Simulation summary

Ta5TiN3 (Cm)
functional: GGA-PBE
atomic volume: 13 A^3/atom

Ru₂PtNi (P4/mmm), uniaxially strained by -1.2% along [100]
functional: GGA-PBEsol
DOS near EF (about ±0.2 eV): 1.680 states/eV per atom
mean Fermi velocity ⟨vF⟩: 2.986 10⁵ m/s
strain energy Es: 1.963 meV/atom
longitudinal stress in uniaxial tension (+) or compression (−): -3.615 GPa

corundum-type Ga₂O₃, uniaxially strained by +0.75% along [1-100]
functional: DFT-LDA
atomic volume: 10 A^3/atom
experimental value: unstrained Ga2O3 (C2/m): volume 10.44 Å³/atom (273 K, diffraction)

Cd₇HgTe₈ (Cm)
functional: Stillinger-Weber (force field)
atomic volume: 34 A^3/atom

MgCd₃O₄ (P3m1)
functional: DFT-LDA
remark: doubtful: the gap is so narrow that the bands may be crossed or inverted
calculated minimum direct band gap: 0.075 eV

Mo₃Mn₃IrPt (Pm)
functional: GGA-PBE
formation energy per atom: -0.1 eV per atom

orthorhombic CsPbBr₃
functional: GGA-PBE
density: 4.590 g/cm^3
mean nearest-neighbour distance: 3.175 Å
unit-cell parameter a: 8.520 Å
cell length b: 11.89 Å
c: 8.281 Å
mean Pb-site bond distance (CN = 6): 3.046 Å
experimental value: density 4.86 g/cm³ (orthorhombic), a = 5.874 Å (perovskite, on the paper's own axes)

Au2O2Se (I4/mmm)
functional: MACE-MPA-0 (machine-learned potential)
formation energy per atom: 0.3 eV per atom

W₃MoS₇Te, nanosheet, in-plane strain: -1.2%, biaxial
functional: GFN1-xTB (tight binding)
directional harmonic mean hole mass ⟨1/mh*⟩⁻¹: 3.539 m0
strain energy Es: 3.310 meV/atom
average in-plane stress σ2D (+ tensile, − compressive): -1.506 N/m

GaTe, sheet, +0.75% biaxial strain in its plane
functional: MACE-MPA-0+D3(BJ) (machine-learned potential)
lowest zone-center optical phonon frequency (negative if imaginary): 44.67 cm⁻¹

CoFe₂ (Fmmm), biaxially strained by -3% in the (001) plane
functional: GGA-PBE
mean Fermi velocity ⟨vF⟩: 3.985 10⁵ m/s
near-EF spin polarization: -34.01 %
max. atomic spin moment ms: 2.518 μB
strain energy Es: 26.80 meV/atom
mean in-plane stress σ∥ (positive = tensile): -13.20 GPa

ScTaO₄ (P-4m2)
functional: GGA-PBE
directional harmonic mean hole mass ⟨1/mh*⟩⁻¹: 1.328 m0

PbSi₃Ge₄ (Amm2)
functional: GGA-PBE
distance from Si to its farthest first-shell neighbor: 2.539 Å

Al₂SbBr (P-6m2), at the lattice parameters of Ga₂SbBr
functional: r2SCAN+rVV10
DOS near EF (about ±0.2 eV): 0.219 states/eV per atom

HfTi₂W₃N₆ (P3m1), biaxially strained by -2% in the (0001) plane
functional: r²SCAN
atomic volume: 10 A^3/atom

SnHfS₄ (P-3m1), at the lattice parameters of SnPtS₄
functional: PBE+D3(BJ)
remark: without LO-TO splitting
highest phonon wavenumber at q = 0 (without LO–TO splitting): 367 cm⁻¹

Ge₂Sc₂Se₅ (P-3m1)
functional: DFT-LDA
directional harmonic mean hole mass ⟨1/mh*⟩⁻¹: 0.767 m0

Mg4Zn3O7 (R-3m), R-3m order with 43% unlike pairs
functional: GGA-PBE
CBM effective mass: 0.28 m0

rutile GeO₂, applied [100]–[001] shear of +6.75%
functional: GLLB-SC
calculated minimum direct band gap: 3.427 eV
experimental value: unstrained GeO2 (rutile, P42/mnm): band gap 4.68 eV

AgAu₂ (Immm), biaxially strained by -1.5% in the (001) plane
functional: revPBE
DOS near EF (about ±0.2 eV): 0.262 states/eV per atom
mean Fermi velocity ⟨vF⟩: 12.30 10⁵ m/s

In₂GaN₃ (Cm), uniaxially strained by +2.4% along [001]
functional: GGA-PBE
atomic volume: 15 A^3/atom

TiAl4 (R-3m), on the lattice of CoAl4
functional: GGA-PBE
DOS near EF (about ±0.2 eV): 0.534 states/eV per atom
orientationally averaged unscreened plasma frequency: 6.334 eV
in-plane Drude plasma frequency: 7.310 eV
intraband plasma energy for polarisation parallel to the c axis: 3.672 eV
orientation-averaged ρλ product: 9.047 10⁻¹⁶ Ω m²
in-plane ρλ product: 7.091 10⁻¹⁶ Ω m²

GaAlN2 (Cm), Cm order with 44% unlike pairs
functional: PET-OMAD-S+D3(BJ) (machine-learned potential)
formation energy per atom: -1.1 eV per atom

HfCrN₂ (P4/mmm)
functional: SevenNet-l3i5 (machine-learned potential)
atomic volume: 11 A^3/atom